DFT results

Ca2BiVO6 (space group Cmc21); r2SCAN+rVV10; mass density 5.02 g/cc; decomposition energy ΔE_d (compound minus competing phases) -41 meV atom⁻¹; crystal binding energy relative to isolated atoms 5.65 eV/atom
KAg2MoF6 (space group Fm-3m); r2SCAN+U; mass density 4.45 g/cc; decomposition energy ΔE_d (compound minus competing phases) 281 meV atom⁻¹; density of states at the Fermi level 0.16 per eV per atom
CaAuIn (space group P-62m); DFT-r2SCAN; computed band-gap energy 0.00 eV
LiFe2Cl6 (space group Fdd2); r2SCAN+rVV10; volume per atom 20.7 Å^3/atom
alpha-PbO2-type MgH2; DFT-r2SCAN; volume per atom 9.9 Å^3/atom [lab value: MgH2 (P42/mnm): volume = 10.27 Å³/atom (diffraction)]
W5SiB2 (space group I4/mcm); DFT-r2SCAN; formation energy -0.27 eV/atom
FeVF6 (space group P2/c); r2SCAN+rVV10; volume per atom 11.9 Å^3/atom
Tl2PdSe2 (space group Immm); DFT-HSE06; computed band-gap energy 0.08 eV
RaLu2Se2Br4 (space group P21/m); DFT-HSE06; computed minimum direct energy gap 2.78 eV
Nb2Os3Si (space group P63/mmc); DFT-r2SCAN; magnetization M 0.00 μB/atom
Co8P (space group Cmmm); DFT-r2SCAN; volume per atom 11.0 Å^3/atom
Sr2MnOsO6 (space group P4/m); DFT-r2SCAN; mass density 7.18 g/cc; decomposition energy ΔE_d (compound minus competing phases) 9 meV atom⁻¹; crystal binding energy relative to isolated atoms 5.51 eV/atom; density of states at the Fermi level 0.11 per eV per atom